Calculated properties

crystal, space group, case, theory, remark, result, measured
SnHfS4, "P-3m1, #164", "Sb_Hf center, x_Sb = 11.1%", PBE+D3(BJ), doubtful, net spin moment of the cell 0.500 μB; largest spin moment on one atom 0.060 μB, -
In2Tl2IClBr2, "P4mm, #99", -, GGA-PBE, -, energy of mixing from TlInClBr and TlInIBr in the P4mm structure 4.580 meV/atom, -
Mn2Fe2Co, Cm, "(010) surface, 3.6 Å film", GGA-PBEsol, doubtful, mean distance to the nearest neighbour 2.353 Å; distance between the film's outermost nuclei 2.769 Å; shortest distance between two atoms 2.291 Å, -
LiF, Fm-3m, -, r²SCAN, -, volume 7.9 Å³/atom, volume 8.17 Å³/atom (diffraction)
anatase titanium(IV) oxide(110) surface, "I4_1/amd, #141", slab thickness = 6.7 Å, GLLB-SC, -, computed band gap 4.35 eV, "bulk TiO2 (anatase, I41/amd): band gap 3.2 eV (bulk)"
HfZr2CN2, Imm2, -, GGA-PBE, doubtful: it includes the strain energy of another functional's geometry, formation energy -1.62 eV/atom, -
CuAs2(100) surface, "Pnnm, #58", slab thickness = 4.7 Å, GGA-PBE, -, mean distance to the nearest neighbour 2.352 Å; distance between the film's outermost nuclei 4.172 Å; shortest distance between two atoms 2.350 Å, -
Al8P3As2Sb3, P3m1, "neutral Sb-on-Al antisite (next to 1 As and 3 Sb), 48-atom cell", GGA-PBE, -, mean outward shift of the defect site's first shell of neighbours 0.296 Å; largest shift of a host atom 0.854 Å, -
GaS (gallium monosulfide), -, 2D form, HSE06@PBE, -, computed widest gap near the Fermi level 3.235 eV; computed gap between filled and empty levels 3.235 eV, -
Sn6C5Ge, "P3m1, #156", "As_C center (site 5 of 5), 1 out of 15", LDA, -, density of states within about 0.4 eV of the Fermi level 0.235 states/eV per atom, -
Cr2NiSe4, "Fd-3m, #227", -, RPBE, doubtful: it includes the strain energy of another functional's geometry, formation energy -0.41 eV/atom, -
Cd2RbCsBr6, "Fm-3m, #225", -, GGA-PBEsol, -, bulk modulus 30 GPa, -
MoGe(10-10) surface, "P6/mmm, #191", slab thickness = 6.2 Å, PET-MAD-S 1.6 (machine-learned potential), -, surface energy 2.17 J/m2, -
WMoZrHf3N6, "R3, #146", "V_Hf⁰ center (site 2 of 3), 48-atom supercell", r²SCAN, -, density of states within about 0.4 eV of the Fermi level 0.384 states/eV per atom, -
NiCoGeSi(110) surface, "Pmc2_1, #26", slab thickness = 8.4 Å, GGA-PBEsol, -, work function 4.56 eV, -
purple plague (AuAl2), "Fm-3m, #225", "(111) face, slab thickness = 10.4 Å", LDA, -, work function 4.45 eV, -
GaInP2(110) surface, "Pmn2_1, #31", slab thickness = 7.1 Å, GGA-PBEsol, -, mean distance to the nearest neighbour 2.413 Å; distance between the film's outermost nuclei 7.051 Å; shortest distance between two atoms 2.272 Å, -
InSc4YN6, "Cm, #8", "Sn_Sc center (site 3 of 4), 1 out of 8", revTPSS, doubtful: it includes the strain energy of another functional's geometry, substitution energy 4.97 eV, -
In4Se3S, Cm, "sheet, 2 layers", PBE+D3(BJ), -, mean distance to the nearest neighbour 2.610 Å; height between the outermost atoms 13.70 Å; mean spacing of the layers 8.280 Å, -
MnP-type nickel monosilicide, "Pnma, #62", -, MACE-MPA-0 (machine-learned potential), -, volume 12.1 Å³/atom, volume 12.15 Å³/atom (diffraction)
TaVSe4, "P-6m2, #187", "neutral vanadium-on-Ta antisite, -0.8% biaxial (0001) strain, 24-atom supercell, elemental reference states", PBE+D3(BJ), -, formation energy 0.33 eV, -
In2PBr(100) surface, "Pmn2_1, #31", slab thickness = 8.3 Å, HSE06@PBE, -, computed smallest direct gap 1.423 eV, -
PbTe (lead monotelluride), -, "(010)-oriented film, around 8 angstroms thick, outermost tellurium swapped out for sulfur", LDA, -, ionization energy 4.94 eV, -
SnGeSeTe, "Pmc2_1, #26", "2D form, 4 layers thick", LDA, doubtful, electron affinity 4.00 eV, -